{"formula": "Ta5Ge3", "sg": "I4/mcm", "xc": "revPBE", "volume [Å³ per atom]": 17.0}
{"formula": "BiCu3S3", "sg": "P212121", "xc": "RPBE", "volume [Å³ per atom]": 21.4, "measured": "volume 19.26 Å³/atom (diffraction)"}
{"formula": "211 MAX phase AlV₂C", "xc": "revTPSS", "volume [Å³ per atom]": 11.8}
{"formula": "HfCs₂F₆", "sg": "P3̄m1, #164", "xc": "HSE06+D3", "volume [Å³ per atom]": 19.3, "measured": "volume 19.65 Å³/atom (diffraction)"}
{"formula": "Magnéli phase Ti₄O₇", "xc": "DFT (r2SCAN)", "volume [Å³ per atom]": 10.6, "measured": "volume 10.59 Å³/atom (diffraction)"}
{"formula": "thenardite-type Cd₂SiO₄", "xc": "MS2", "volume [Å³ per atom]": 12.5}
{"formula": "Ba₄Ge₃S₉Cl₂", "sg": "P6₃, #173", "xc": "DFT-PBEsol", "volume [Å³ per atom]": 27.3, "measured": "volume 27.96 Å³/atom (293 K, diffraction)"}
{"formula": "V₂MnO₄", "sg": "Fd3̄m, #227", "xc": "revTPSS", "volume [Å³ per atom]": 10.8, "measured": "volume 11.04 Å³/atom (diffraction)"}
{"formula": "H4B2O4", "sg": "P21/c", "xc": "MACE-MPA-0 (a learned potential that was trained on PBE), at its own relaxed structure and not DFT's", "volume [Å³ per atom]": 11.3, "measured": "volume 8.98 Å³/atom (273 K, diffraction)"}
{"formula": "α-Cs₃Sb₂Cl₉", "sg": "P321, #150", "xc": "optB88-vdW", "volume [Å³ per atom]": 32.5, "measured": "volume 33.68 Å³/atom (diffraction)"}
{"formula": "pyrite-type MnTe2", "sg": "Pa-3", "xc": "rVV10", "volume [Å³ per atom]": 25.6, "measured": "volume 27.89 Å³/atom (diffraction)"}
{"formula": "zinc blende CuCl", "sg": "F4̄3m, #216", "xc": "PBE+D3", "volume [Å³ per atom]": 19.0, "measured": "volume 19.90 Å³/atom (diffraction)"}
{"formula": "δ-MoN", "sg": "P63mc", "xc": "hybrid DFT (HSE06)", "volume [Å³ per atom]": 9.8, "measured": "volume 10.01 Å³/atom (diffraction)"}
{"formula": "Ba2YInSe5", "sg": "Cmc21", "xc": "DFT (LDA)", "volume [Å³ per atom]": 27.9, "measured": "volume 29.37 Å³/atom (153 K, diffraction)"}
{"formula": "Pb₃Zr₅", "sg": "P6₃/mcm, #193", "xc": "SCAN", "volume [Å³ per atom]": 23.4, "measured": "volume 23.04 Å³/atom (diffraction)"}
{"formula": "CuCa₂O₃", "sg": "Immm, #71", "xc": "revTPSS", "volume [Å³ per atom]": 12.5, "measured": "volume 12.56 Å³/atom (diffraction)"}
{"formula": "A15 GaMo₃", "xc": "MS2", "volume [Å³ per atom]": 14.9, "measured": "volume 15.05 Å³/atom (45 K, diffraction)"}
{"formula": "Nb2C", "sg": "Pnma", "xc": "vdW-DF2", "volume [Å³ per atom]": 14.9}
{"formula": "EuSe₂", "sg": "I4/mcm, #140", "xc": "DFT (r2SCAN)", "volume [Å³ per atom]": 25.9}
{"formula": "PrFe4P12", "sg": "Im-3", "xc": "AM05", "volume [Å³ per atom]": 13.5, "measured": "volume 14.03 Å³/atom (diffraction)"}
{"formula": "tetragonal Pt₂Si", "xc": "HSEsol", "volume [Å³ per atom]": 15.0, "measured": "volume 15.49 Å³/atom (diffraction)"}
{"formula": "CrCl2", "sg": "Pnnm", "xc": "vdW-DF-cx", "volume [Å³ per atom]": 21.7, "measured": "volume 23.00 Å³/atom (diffraction)"}
{"formula": "perovskite NiKF₃", "sg": "Pm3̄m, #221", "xc": "HSE06+D3", "volume [Å³ per atom]": 12.7}
{"formula": "B20 MnSi", "sg": "P2₁3, #198", "xc": "BLYP", "volume [Å³ per atom]": 12.1, "measured": "volume 11.82 Å³/atom (diffraction)"}
{"formula": "Al₂MgO₄ spinel", "sg": "Fd3̄m, #227", "xc": "r2SCAN0", "volume [Å³ per atom]": 9.2, "measured": "volume 9.42 Å³/atom (diffraction)"}
{"formula": "Tm2CdS4", "sg": "Fd-3m", "xc": "DFT (LDA)", "volume [Å³ per atom]": 23.1}
{"formula": "cementite (Fe3C)", "sg": "Pnma", "xc": "DFT (LDA)", "volume [Å³ per atom]": 8.4, "measured": "volume 9.67 Å³/atom (80 K, diffraction)"}
{"formula": "Cs", "sg": "Fm-3m", "xc": "optB88-vdW", "volume [Å³ per atom]": 103.8, "measured": "Cs (Im-3m): volume 111.66 Å³/atom (78 K, diffraction)"}
{"formula": "Ba₆SbB₃S₁₂", "sg": "P2₁/c, #14", "xc": "DFT-PBE", "volume [Å³ per atom]": 26.4, "measured": "volume 25.59 Å³/atom (293 K, diffraction)"}
{"formula": "SmPd2Al3", "sg": "P6/mmm", "xc": "vdW-DF2", "volume [Å³ per atom]": 19.1, "measured": "volume 17.76 Å³/atom (diffraction)"}
{"formula": "Mn₂BaAs₂", "sg": "I4/mmm, #139", "xc": "RPBE", "volume [Å³ per atom]": 23.6}
{"formula": "Cd3As2", "sg": "I41/acd", "xc": "DFT (LDA)", "volume [Å³ per atom]": 24.3, "measured": "volume 25.36 Å³/atom (100 K, diffraction)"}